MACE-MPA-0 (machine-learned potential) predicts that CaCo2SiGa [I4mm] (on the lattice of CaCo2SiSb) has a minimum optical phonon frequency ω$_{min}$ at the Γ point (imaginary modes negative) of 130.9 1/cm.

PBEsol predicts that MgNi$_{2}$Sb [Immm, #71] has an electronic density of states near the Fermi level (within about 0.4 eV) of 0.448 states/eV per atom and a maximum zone-centre phonon frequency ω$_{max}$ of the modelled cell of 290.9 1/cm.

HSE06 gives V$_{3}$Ir [Fm$\bar{3}$m, #225] a calculated E$_{gap}$ of 0.00 eV. Measurements on V3Ir (A15, Pm-3n) find a band gap of 0 eV (a metal, no gap).

PET-OMAD-S (machine-learned potential) gives ScAuZnAl [F$\bar{4}$3m, #216] a bulk modulus of 104 GPa.

SevenNet-l3i5 (machine-learned potential) gives RbCdInF$_{6}$ [P312, #149] a stiffness matrix element C44 of 10.00 GPa, a Voigt-Reuss-Hill Poisson ratio ν$_{VRH}$ of 0.325, an isotropic aggregate V$_{P}$ of 3.217 km/s, a speed of sound (shear waves, polycrystal) of 1.639 km/s and a θ$_{D}$^el of 201.0 K.

PBEsol+DMFT predicts that NiAuIn [F$\bar{4}$3m, #216] has a maximum PM-phase persistent d-shell moment of 0.081 μB, a max. instantaneous d moment of 0.959 μB and a mass enhancement m*/m of 1.293.

PET-MAD-S 1.6 (machine-learned potential) predicts that KMg$_{4}$P$_{3}$ [R$\bar{3}$m, #166] (remark: without LO-TO splitting) has a highest-frequency Γ mode without LO–TO splitting of 400 1/cm.

HSE06 predicts that Mg$_{3}$Hg$_{3}$S$_{4}$Te$_{2}$ [P3m1, #156] has a CBM effective mass of 0.13 mₑ.

LDA predicts that W$_{2}$Ti$_{2}$S$_{7}$Se [P3m1, #156] (-1.5% biaxial strain in the (0001) plane) has an electronic density of states near the Fermi level (within about 0.4 eV) of 0.286 states/eV per atom.

TM predicts that Sc$_{2}$PtAg [P4/mmm, #123] has a mean Fermi speed of 5.222 10⁵ m/s.

r2SCAN predicts that NaCl-type barium telluride has a calculated E$_{gap}$ of 2.00 eV.

r2SCANh predicts that CdHgZn$_{3}$S$_{3}$Te$_{2}$ [Cm, #8] has a calculated E$_{gap}$ of 1.24 eV.

PET-OMAD-S (machine-learned potential) gives Pb$_{3}$CdSeTe$_{3}$ [Amm2, #38] a minimum optical phonon frequency ω$_{min}$ at the Γ point (imaginary modes negative) of 21.75 1/cm.

HSE06 predicts that WIr$_{2}$In [P4/mmm, #123] has an electronic density of states near the Fermi level (within about 0.2 eV) of 0.377 states/eV per atom, a mean Fermi speed of 8.095 10⁵ m/s, a Hill-averaged shear modulus G$_{H}$ of 124.0 GPa, a Young's modulus (Voigt–Reuss–Hill average) of 320.3 GPa, a stiffness matrix element C11 of 509.0 GPa and a stiffness matrix element C12 of 116.6 GPa.

HISS+SOC gives Ti$_{2}$VMoN$_{2}$ [Imm2, #44] (-3% uniaxial strain along [001]) a calculated E$_{gap}$ of 0.00 eV.

TASK predicts that Mg3N2 [R-3c] (+0.5% uniaxial strain along [0001]) has a calculated E$_{gap}$ of 2.71 eV. Experimentally, unstrained Mg3N2 (Ia-3) has a band gap of 2.8 eV.